* L21 Ni<sub>2</sub>VSn: PW91 magnetic moment 0.20 μ_B/atom
* CsPbClBr<sub>2</sub> (#123): SevenNet-l3i5 (machine-learned potential) formation energy from the elements -1.45 eV atom⁻¹
* Mn2P2S3Se3 (R3): rev-vdW-DF2 formation energy from the elements -0.34 eV atom⁻¹
* GaAlO<sub>3</sub> (#161), -1% equibiaxial strain in (0001): PW91 effective mass of electrons 0.36 m_e
* InHF<sub>2</sub> (#123): HSE06@PBE computed minimum direct band gap 3.727 eV
* Sn<sub>2</sub>Si<sub>3</sub> (#44): DFT (LDA) cell volume per atom 25.0 Å3/atom
* Si<sub>3</sub>C<sub>2</sub> (#160): DFT (LDA) density of states N(E) averaged over approximately E<sub>F</sub> ± 0.2 eV 0.155 states/eV per atom
* W7Mo (C2/m), -2.4% biaxial strain in the (001) plane: SCAN density of states N(E) averaged over approximately E<sub>F</sub> ± 0.2 eV 0.435 states/eV per atom
* alpha-MoSi2 (I4/mmm): PET-MAD-S 1.6 (machine-learned potential) cell volume per atom 13.3 Å3/atom [experiment: volume = 13.42 Å³/atom (diffraction)]
* A15 triniobium germanide, +1% equibiaxial strain in (110): RPBE density of states N(E) averaged over approximately E<sub>F</sub> ± 0.2 eV 1.292 states/eV per atom
* NbSnS<sub>4</sub>, ultrathin sheet: PET-OMat-S (machine-learned potential) mean in-plane stiffness (2D Young's modulus) 32.48 N/m
* Sc2InBN4 (Cmmm): DFT (LDA) computed band gap 0.00 eV
* NaH2Sb3O9 (P-1): SevenNet-l3i5 (machine-learned potential) (remark: without LO-TO splitting) highest phonon wavenumber at q = 0 (without LO–TO splitting) 3077 cm-1
* Ta<sub>2</sub>Nb<sub>3</sub>N<sub>5</sub> (#187), -1.2% equibiaxial strain in (0001): DFT-PBEsol density of states N(E) averaged over approximately E<sub>F</sub> ± 0.2 eV 0.078 states/eV per atom, elastic strain energy 7.996 meV atom⁻¹, average in-plane stress (tensile positive) -9.953 GPa
* ScGe2SbTe5 (P3m1): DFT (LDA) (remark: doubtful: it includes the strain energy of another functional's geometry) formation energy from the elements -0.39 eV atom⁻¹
* NiCuAl<sub>4</sub> (#65): DFT-PBE cell volume per atom 15.8 Å3/atom
* hexagonal close-packed yttrium: DFT-PBEsol density of states N(E) averaged over approximately E<sub>F</sub> ± 0.2 eV 1.944 states/eV per atom, mean magnitude of the group velocity on the Fermi surface 2.591 10⁵ m/s
* SrHgPBr (#25), uniaxial strain ε = +2% along [001]: PET-OMAD-S+D3(BJ) (machine-learned potential) cell volume per atom 27.3 Å3/atom
* NiMo2 (Fm-3m): DFT-PBEsol cell volume per atom 15.3 Å3/atom
* ScIn<sub>3</sub>O<sub>6</sub> (#146): SevenNet-0+D3(BJ) (machine-learned potential) arithmetic mean of the Voigt and Reuss shear moduli 57.04 GPa, Hill Young's modulus E<sub>H</sub> 153.0 GPa, c<sub>11</sub> 261.0 GPa, c<sub>12</sub> 146.1 GPa, c<sub>13</sub> 114.8 GPa, c<sub>33</sub> 197.2 GPa
* rhodium monosilicide (RhSi) (#14), -2.25% biaxial strain parallel to (001), zero out-of-plane strain: DFT-PBE density of states N(E) averaged over approximately E<sub>F</sub> ± 0.2 eV 0.087 states/eV per atom, average in-plane stress (tensile positive) -13.60 GPa
* Co3Sn2S2 (R-3m), +1.5% biaxial strain in the (10-10) plane: DFT-PBE magnetic moment 0.14 μ_B/atom [experiment: unstrained Co3Sn2S2 (R-3m): saturation moment per atom = 0.1286 μB (single crystal, 2 K, SQUID magnetometry)]
* In<sub>3</sub>GaNAs<sub>3</sub> (#25): DFT-PBEsol arithmetic mean of the Voigt and Reuss shear moduli 28.47 GPa, Hill Young's modulus E<sub>H</sub> 75.25 GPa, Poisson's ratio ν<sub>H</sub> in the Hill approximation 0.321, H<sub>V</sub> (empirical estimate) 4.300 GPa, isotropic aggregate V<sub>P</sub> 4.290 km/s, polycrystalline shear wave velocity 2.201 km/s
* LiPbAs (#131): DFT-PBEsol K<sub>0</sub> 36 GPa